- Ta2Nb3N5 (space group P-6m2), -0.75% biaxial strain in the (0001) plane: DFT-r2SCAN ΔE vs. the undeformed cell 3.070 meV per atom, mean in-plane stress σ_∥ (positive = tensile) -6.153 GPa
- Cd2SSe (space group P3m1, no. 156), ε_biax = -4.5% in the (0001) plane, all other strains zero: DFT-PBEsol mean nearest-neighbour distance 2.472 angstrom, minimum first-shell distance around Cd 2.443 angstrom, largest Cd–ligand distance in the first coordination shell 2.552 angstrom
- NiAs-type MoN (space group P63/mmc, no. 194): PW91 mean atomic volume 10.1 Å³ per atom; vs experiment: MoN (P63mc): volume 10.01 Å³/atom (diffraction)
- Hg11Ga4P4Cl16 (space group C2/m, no. 12), +2% axial strain in the [001] direction: HSE06@PBE calculated smallest direct gap 3.095 eV
- Ge2Bi2Te5 (space group Cm, no. 8), uniaxial ε_[100] = +2.25%, ε_⊥ = 0: DFT-PBEsol ΔE vs. the undeformed cell 2.884 meV per atom, uniaxial stress (+ tensile, − compressive) 1.374 GPa
- PdNiB2 (space group Pmn21, no. 31), at the lattice parameters of FeNiB2: revTPSS N(E) within ~0.2 eV of E_F 0.329 states/eV per atom
- LiAs (space group P63/mmc, no. 194): SCAN average v_F 6.148 10⁵ m/s
- Mg2Hg4Se3Te3 (space group P3m1, no. 156): MACE-MPA-0+D3(BJ) (machine-learned potential) (remark: without LO-TO splitting) highest-frequency Γ mode without LO–TO splitting 282 cm^-1
- NaBiTi2O6 (space group P4mm, no. 99): DFT-PBE (remark: doubtful) average electron effective mass 1.04 mₑ
- Fe4CdB4Pb (space group Cmmm, no. 65), under 16 GPa pressure: DFT-PBE unit-cell parameter a 2.907 angstrom, unit-cell edge length b 12.43 angstrom, lattice parameter c 5.613 angstrom, calculated density 9.603 g cm⁻³, mean nearest-neighbour distance 2.051 angstrom, minimum first-shell distance around B 1.711 angstrom
- CuGeO2 (space group P4/nmm, no. 129): DFT-PBE N(E) within ~0.2 eV of E_F 0.309 states/eV per atom
- LiCuH2 (space group P4/mmm, no. 123): PET-MAD-S 1.6 (machine-learned potential) lowest ω_opt(Γ) (< 0 if imaginary) -65.96 cm^-1